| Crystal | Space group | Functional | Result | experimental value |
|---|---|---|---|---|
| Ba₂CdSe₃ | Pnma, orthorhombic | r2SCAN | net magnetic moment 0.00 μB/atom | - |
| BaZrN₂ | P4/nmm, tetragonal | r2SCAN+rVV10 | density 5.89 g/cm³; energy above competing phases -135 meV/atom; cohesive energy 6.05 eV/atom | - |
| NaSrBrCl₂ | P6₃mc, hexagonal | PBEsol | net magnetic moment 0.00 μB/atom | - |
| ScCuSiH | P6̄m2, hexagonal | phonons alone in PBEsol, at 300 K | mean free path of electrons at 300 K 7.6 nm | - |
| ilmenite-type NiMnO₃ | R3̄, rhombohedral | r2SCAN+rVV10 | formation energy -1.80 eV/atom | - |
| ordered Ba₀.₅Ca₀.₅I₂ | P2/c, monoclinic | the Bethe-Salpeter equation (on r2SCAN's bands) | total oscillator strength of the first bright exciton 0.19 per nm³; height of the lowest singlet exciton above the lowest triplet 58.3 meV; binding energy of the lowest singlet exciton by the Bethe-Salpeter equation 0.746 eV; height of the first bright exciton above the lowest singlet 0.000 meV | - |
| TeO₂ | Pbcn, orthorhombic | PBE | formation energy -0.99 eV/atom | TeO2 (P41212): formation enthalpy = -322.4 kJ/mol (298 K) |
| LiGaO₂ | I4₁/amd, tetragonal | r2SCAN | volume 8.7 Å³/atom | LiGaO2 (Pna21): volume = 10.75 Å³/atom (diffraction) |
| Ba₂BiSbAs | Imm2, orthorhombic | r2SCAN | net magnetic moment 0.00 μB/atom | - |
| LiBeB₄N₅ | Cmcm, orthorhombic | G0W0@r2SCAN | calculated excess of the least direct gap over the band gap by G0W0, before the exciton 0.18 eV | - |
| LiNbS₂ | R3m, rhombohedral | r2SCAN+rVV10 | density 4.34 g/cm³; energy above competing phases 14 meV/atom; cohesive energy 5.15 eV/atom | - |
| Zr₃Cu₄Si₄ | Immm, orthorhombic | r2SCAN | share of sunlight that a flat surface absorbs 49 %; plasmonic quality −ε1/ε2 at 300 nm 0.01; reflectance at 300 nm 45 %; transmittance of daylight through a film 10 nm thick 19 %; contrast of the reflectance between polarisations at 300 nm 9 points | - |